Q: What does DFT (PBE) give for AuGaSe₂ (No. 156) (at 1 GPa)?
A: The lattice parameter a is 4.237 Å, the D_calc is 6.739 g cm⁻³, the mean distance to the closest neighbouring atom is 2.500 Å, the shortest bond length from Au to its first coordination sphere is 2.503 Å, the first-shell Au bond distance (max.) is 2.503 Å and the volume change is -2.478 %.

Q: What does AM05 give for Cs₅RbI₆ (No. 10)?
A: The conduction-band effective mass is 0.30 m_e.

Task: estimate the PET-OMat-S (machine-learned potential) result for FeMnNi (P3m1) (remark: without LO-TO splitting).
Answer: highest optical phonon frequency at Γ 278 cm⁻¹

Task: estimate the SevenNet-0 (machine-learned potential) result for Zr₂Ti₂VN₅ (No. 166).
Answer: lowest optical-branch frequency at the BZ center (negative for an imaginary mode) 101.7 cm⁻¹

Task: estimate the optB88-vdW result for NiAs-type manganese antimonide.
Answer: net magnetization 1.55 Bohr magnetons per atom
Measurements on it find a saturation moment per atom of 1.75 μB.

Task: estimate the DFT (PBEsol) result for Ti₄GeSi₇ (No. 5) (+3% strain along [001], no Poisson relaxation).
Answer: strain-induced change in total energy 11.44 meV atom⁻¹ and σ (uniaxial, tension positive) 8.580 GPa

Task: estimate the DFT (LDA) result for Si8Ge7C (F-43m) (+2% biaxial strain in the (001) plane, other dimensions held).
Answer: density of states within about 0.4 eV of the Fermi energy 0.079 states/eV per atom, strain-induced change in total energy 9.774 meV atom⁻¹ and ⟨σ∥⟩ (tension positive) 3.949 GPa

Task: estimate the PET-OMat-S (machine-learned potential) result for plattnerite (lead dioxide) (+1.6% strain along [110], no Poisson relaxation) (remark: without LO-TO splitting).
Answer: highest optical phonon frequency at Γ 558 cm⁻¹
In experiments on unstrained PbO2 (P42/mnm), the highest zone-centre phonon is 653 cm⁻¹ (Raman).